DFT results

We ran PBE on t-ZrO₂ and found that its calculated density is 5.960 g/cc, its unit-cell parameter a is 3.611 Å and its c-axis lattice parameter is 5.266 Å. In the lab, it shows a density of 6.1 g/cm³ (tetragonal) and a = 3.599, c = 5.159 Å (powder X-ray diffraction).
When Ta2O5 (space group Cmmm) (started as Cmmm) is calculated with PBEsol, the average volume per atom is 14 Å^3/atom. Experiment gives Ta2O5 (Pmmm) a volume of 12.73 Å³/atom (diffraction).
We ran MACE-MPA-0 (machine-learned potential) on TaInLaKO₆ (space group P4mm) (remark: without LO-TO splitting) and found that its highest phonon wavenumber at q = 0 (without LO–TO splitting) is 763 cm⁻¹.
When a 2D sheet of Sb₂SeTe₂ is calculated with r2SCAN, the electron effective mass m* is 0.12 m0.
We ran LDA on ScB₃N₄ (space group Imm2) (on the lattice of AlB3N4) and found that its electronic DOS in a window of about ±0.4 eV centered on the Fermi energy is 0.093 states/eV per atom.
We ran PBE on rutile MoO₂ (started as P21/c) and found that its average volume per atom is 12 Å^3/atom. Experimentally, it has a volume of 11.02 Å³/atom (diffraction).
When Bi₂O₂Se (space group I4/mmm) is calculated with GW (G₀W₀@PBE), the calculated minimum direct energy gap is 2.072 eV.
When RuCoNiSi6 (space group P3m1) is calculated with PET-OMat-S (machine-learned potential), the formation enthalpy is -0.4 eV atom⁻¹.
We ran optB86b-vdW on CSi₃ (space group R3m) and found that its electronic DOS in a window of about ±0.2 eV centered on the Fermi energy is 0.189 states/eV per atom and its avg. Fermi velocity v_F is 6.454 10⁵ m/s.
When Ge₅C₇ (space group P3m1) (at 4 GPa) is calculated with rVV10, the unit-cell parameter a is 2.951 Å, the c-axis lattice parameter is 18.33 Å, the calculated density is 5.373 g/cc, the mean nearest-neighbour distance is 1.814 Å, the shortest Ge–neighbor distance in the first coordination shell is 1.901 Å and the maximum distance from Ge to its first-shell neighbors is 2.551 Å.
When ordered CaTe₀.₇₅Se₀.₂₅ (space group Pm-3m) is calculated with MACE-MPA-0 (machine-learned potential), the formation enthalpy is -1.7 eV atom⁻¹.
When ZnAg (space group Pm-3m) (on the lattice of AgCd) is calculated with SevenNet-0 (machine-learned potential), the elastic constant C11 is 9.82 GPa, the elastic constant C12 is 21.59 GPa and the elastic constant C44 is -2.99 GPa.